Calculated properties

When trigonal K₂AgRhH₆ [P3̄m1] is calculated with WC, the cell volume per atom is 14.7 Å^3/atom.
When tetragonal ZrTi₂NbGe₂ [P4mm] is calculated with PBEsol, the cell volume per atom is 16.8 Å^3/atom.
When tetragonal Sr₂IrH₅ [I4mm] (+1.2% strain applied along the [001] axis) is calculated with HSE06, the cell volume per atom is 14.0 Å^3/atom.
When triclinic Ba₂LaRuO₆ [P1̄] (pressure: 8 GPa) is calculated with PET-OMat-S (machine-learned potential) (remark: not the ground state), the cell volume per atom is 15.1 Å^3/atom. Experimentally, Ba2LaRuO6 (P-1) at ambient pressure has a volume of 15.59 Å³/atom (diffraction).
We ran r²SCAN+D3(BJ) on Ti4MoWAl6 [C2/m] and found that its cell volume per atom is 15.3 Å^3/atom.
We ran SevenNet-0 (machine-learned potential) on trigonal SrZn₂N₂ [P3̄m1] and found that its cell volume per atom is 13.8 Å^3/atom.
When orthorhombic Hg₃S₂Se [Immm] is calculated with LDA, the cell volume per atom is 20.7 Å^3/atom.
We ran PBEsol on orthorhombic AlB₂N₃ [Imm2] (pressure: 6 GPa) and found that its cell volume per atom is 7.1 Å^3/atom.
When orthorhombic NiInSn [Ima2] is calculated with HSE12s, the cell volume per atom is 18.3 Å^3/atom.
When rhombohedral ordered GeS₀.₄Se₀.₆ [R3̄m] is calculated with SevenNet-0 (machine-learned potential), the cell volume per atom is 22.0 Å^3/atom.
When orthorhombic ordered Sn₀.₁₂₅Si₀.₈₇₅ [Pmm2] (pressure: 0.5 GPa) is calculated with r²SCAN, the cell volume per atom is 21.5 Å^3/atom.
We ran PET-OMat-S (machine-learned potential) on orthorhombic Al₃PAsSb [C222] (-1% strain applied along the [010] axis) and found that its cell volume per atom is 24.6 Å^3/atom.
When ZnCd3SeTe3 [Pmm2] is calculated with MS-PBEl, the cell volume per atom is 32.1 Å^3/atom.
We ran HSE06 on tetragonal LaEuPo₂ [P4/mmm] and found that its cell volume per atom is 36.9 Å^3/atom.
When rock-salt NaF [Fm-3m] (+3% biaxial strain in the (111) plane) is calculated with PBEsol, the cell volume per atom is 12.8 Å^3/atom. Experimentally, unstrained NaF (Fm-3m) has a volume of 12.49 Å³/atom (341 K, diffraction).
When Hf3ZrCN2 [I4mm] is calculated with HSEsol, the cell volume per atom is 13.4 Å^3/atom.
We ran r²SCAN on Cu3InSb2 [I4/mmm] and found that its cell volume per atom is 19.6 Å^3/atom.
We ran r²SCAN+D3(BJ)-ATM on monoclinic La₃BiO₃ [C2/m] and found that its cell volume per atom is 22.3 Å^3/atom.
We ran r²SCAN on tetragonal SnSi₆C [P4̄2m] (biaxial ε∥ = +1.2%, (001) plane) and found that its cell volume per atom is 18.9 Å^3/atom.
We ran PET-MAD-S 1.6 (machine-learned potential) on cubic FrCdI₃ [Pm3̄m] and found that its cell volume per atom is 42.7 Å^3/atom.
When wolframite-type NiMoO₄ [P2/c] (-2.4% strain applied along the [100] axis) is calculated with r²SCAN (remark: not the ground state), the cell volume per atom is 10.4 Å^3/atom.
When InGaBP3 [P3m1] (-2% uniaxial strain along [0001]) is calculated with r²SCAN+D3(BJ), the cell volume per atom is 18.8 Å^3/atom.
We ran PET-MAD-S 1.6 (machine-learned potential) on RbMgBi [P4/nmm] and found that its cell volume per atom is 35.7 Å^3/atom.
We ran r²SCAN+rVV10 on CrCu4 [C2/m] and found that its cell volume per atom is 11.3 Å^3/atom.